Calculated properties

rVV10 gives 1T-niobium(IV) selenide (at a pressure of 2 GPa) a softest optical mode frequency at q = 0 (negative if unstable) of 144.3 cm^-1. In experiments on unstrained HgS (F-43m), the volume is 25.05 Å³/atom (diffraction). WC gives beta-HgS (space group F-43m) (+2% biaxial strain in the (001) plane) a volume of 25.2 A^3/atom. r2SCAN predicts that AgCuTl2S4 (space group I-42m, no. 121) (+3.6% biaxial (001) strain at constant perpendicular cell length) (remark: without LO-TO splitting) has a highest-frequency Γ mode without LO–TO splitting of 260 cm^-1. r2SCAN predicts that Pb3CdSSe3 (space group Cm, no. 8) (remark: doubtful) has a m_e* of 0.23 m_0. HISS gives C3Si2 (space group Imm2) a calculated bandgap of 0.00 eV. PBEsol gives BeCu2GeTe3Se (space group P1) a speed of sound (shear waves, polycrystal) of 2.259 km s⁻¹ and an elastic Debye temperature θ_D of 261.4 K. N12 predicts that PtIn2 (space group Fm-3m) (+3% shear strain between [110] and [001]) has a softest optical mode frequency at q = 0 (negative if unstable) of 130.2 cm^-1. SCAN+rVV10 gives CdI2-type palladium ditelluride an electronic density of states near the Fermi level (within about 0.2 eV) of 0.467 states/eV per atom and an average Fermi velocity of 7.129 10⁵ m/s. TASK predicts that BaAl2Se4 (space group Ama2, no. 40) has a calculated bandgap of 4.14 eV. BLYP predicts that NiAs-type MgTe (space group P63/mmc) (remark: doubtful: it includes the strain energy of another functional's geometry) has an energy relative to the R3m phase of 195.4 meV per atom. LDA predicts that SrSnF6 (space group Fm-3m, no. 225) has a m_e* of 0.69 m_0. r2SCAN predicts that MnCoNiIn (space group F-43m) (remark: without LO-TO splitting) has a highest-frequency Γ mode without LO–TO splitting of 242 cm^-1.